Calculated properties

NdNiPdAl3 [P63/mmc], -0.5% biaxial strain in the (0001) plane by GGA-PBEsol -> theoretical band-gap energy 0.00 eV
anhydrite (CaSO4) [Cmcm], +1% biaxial strain in the (100) plane by HSE06@PBE -> theoretical E$_g$ (direct) 8.505 eV
CuGa$_2$Al$_3$O$_8$ [Cm, monoclinic], sheared by +1.12% between the [001] and [010] axes by GGA-PBEsol (remark: doubtful: the gap is so narrow that the bands may be crossed or inverted) -> theoretical E$_g$ (direct) 0.065 eV
NaAlSi$_2$N$_4$ [I$\bar{4}$, tetragonal] by PET-OMAD-S+D3(BJ) (machine-learned potential) (remark: without LO-TO splitting) -> maximum zone-center phonon frequency (no LO-TO splitting) 872 cm^-1
theta-TaN [P$\bar{6}$m2, hexagonal] by optB86b-vdW -> formation energy from the elements -1.37 eV per atom; vs observed: TaN (phase not stated): formation enthalpy = -243.3 kJ/mol (298 K)
Ag$_2$WO$_4$ [Fd$\bar{3}$m, cubic], fixed Na$_2$WO$_4$ cell by r²SCAN -> theoretical E$_g$ (direct) 1.993 eV; vs observed: unstrained Ag2WO4 (Fd-3m): band gap = 3.21 eV (powder, diffuse reflectance)
YSc2Al3N6 [Cm] by GGA-PBE -> hole conductivity effective mass (directional harmonic mean) 0.568 m_0
SrZnH$_4$ [P4/mmm, tetragonal] by GGA-PBE -> crystal density 3.718 g/cm3, avg. NN distance r$_{NN}$ 2.175 Å, unit cell dimension a 3.652 Å, c lattice constant 5.259 Å, mean Zn-site bond distance (CN = 8) 2.134 Å
ordered ZnS$_{0.25}$Se$_{0.5}$Te$_{0.25}$ [P3m1, trigonal] by GGA-PBE -> hole conductivity effective mass (directional harmonic mean) 0.242 m_0, Hill shear modulus 25.70 GPa, modulus of elasticity (Hill average) 66.56 GPa, C$_{11}$ 89.97 GPa, C$_{12}$ 39.13 GPa
PbSn [R$\bar{3}$m, rhombohedral] by r²SCAN -> V/N 29.4 Å³/atom
pyrite-type CdS$_2$ by HSE06@PBE -> theoretical band-gap energy 2.14 eV
Mo2S3Se [P3m1], +3% uniaxial strain along [1-100] by GFN1-xTB (tight binding) (remark: doubtful: it relaxed to a cell whose proportions differ from the given one's by over 8%) -> V/N 18.8 Å³/atom
ordered Ta$_{0.5}$Nb$_{0.5}$Se$_4$ [P422, tetragonal] by PET-OMAD-S (machine-learned potential) -> V/N 22.0 Å³/atom
SrPbF$_4$ [P4/nmm, tetragonal] by r²SCAN+D3(BJ) (remark: doubtful) -> hole conductivity effective mass (directional harmonic mean) 2.841 m_0
CrNbC2 [P4/mmm] by PET-OMat-S (machine-learned potential) -> Hill shear modulus 129.1 GPa, modulus of elasticity (Hill average) 321.5 GPa, C$_{11}$ 383.2 GPa, C$_{12}$ 178.4 GPa, C$_{13}$ 73.83 GPa, C$_{33}$ 470.0 GPa
Ge$_2$Bi$_2$Te$_5$ [R3m, rhombohedral], (0001) biaxial strain, ε$_∥$ = +2.25%, ε$_⊥$ = 0 by rSCAN -> hole conductivity effective mass (directional harmonic mean) 0.293 m_0
ordered CoPdSi$_{0.5}$Ge$_{0.5}$ [Pm, monoclinic] by GGA-PBE -> DOS within ~0.4 eV of E$_F$ 0.662 states/eV per atom, degree of spin polarisation around E$_F$ -36.72 %, maximum local spin moment 0.797 μB
Cd$_3$BeS$_3$Se [P3m1, trigonal] by GGA-PBEsol -> V/N 22.7 Å³/atom
ordered In$_{0.5}$Ga$_{0.25}$Al$_{0.25}$O [P$\bar{3}$m1, trigonal] by RPBE -> theoretical band-gap energy 0.00 eV
CdMg3SeTe3 [Pmm2] by GGA-PBEsol -> hole conductivity effective mass (directional harmonic mean) 0.357 m_0, Hill shear modulus 12.67 GPa, modulus of elasticity (Hill average) 34.38 GPa, ν (Hill average) 0.356, longitudinal acoustic velocity (polycrystalline average) 3.668 km/s
Ta$_3$SbO$_{10}$ [Pm, monoclinic] by GGA-PBE -> hole conductivity effective mass (directional harmonic mean) 2.358 m_0
TiCuAl [P3m1, trigonal] by GGA-PBEsol -> bulk modulus 119 GPa
kesterite Cu$_2$ZnSnSe$_4$, biaxially strained by +2% in the (100) plane by SevenNet-0 (machine-learned potential) -> strain energy 2.675 meV atom⁻¹, average in-plane stress (tensile positive) 0.891 GPa
KCaCO$_3$F [P$\bar{6}$m2, hexagonal], biaxially strained by +2% in the (0001) plane by r²SCAN -> V/N 14.7 Å³/atom; vs observed: unstrained KCaCO3F (P-6m2): volume = 14.34 Å³/atom (295 K, diffraction)
Mg3SSeTe [Imm2, No. 44] by GGA-PBE -> formation energy from the elements -1.15 eV per atom
NbRu2Co3 [P3m1] by MACE-MPA-0 (machine-learned potential) -> Hill shear modulus 73.02 GPa, modulus of elasticity (Hill average) 195.8 GPa, C$_{11}$ 329.8 GPa, C$_{12}$ 174.3 GPa, C$_{13}$ 127.5 GPa, C$_{33}$ 325.6 GPa
AuInSe$_2$ [P3m1, trigonal] by DFT-LDA (remark: doubtful) -> average band velocity magnitude at E$_F$ 3.700 10⁵ m/s
Ga$_5$AlP$_6$ [P3m1, trigonal], -0.5% axial strain in the [1$\bar{1}$00] direction by GFN1-xTB (tight binding) -> strain energy 0.179 meV atom⁻¹, stress along the uniaxial loading direction (positive for tension) -0.521 GPa
ordered AlP$_{0.375}$As$_{0.625}$ [Pm, monoclinic] by GGA-PBEsol -> V/N 22.0 Å³/atom
Ti3Ru2Al3 [Pmm2], +1.6% uniaxial strain along [100] by PET-OMat-S (machine-learned potential) -> V/N 15.1 Å³/atom
NaV$_{11}$O$_{17}$ [Cm, monoclinic] by r²SCAN -> maximum local spin moment 1.860 μB
Li$_2$ClF [P4/mmm, tetragonal] by revTPSS -> min. optical phonon freq. at Γ (imag. as negative) -247.2 cm^-1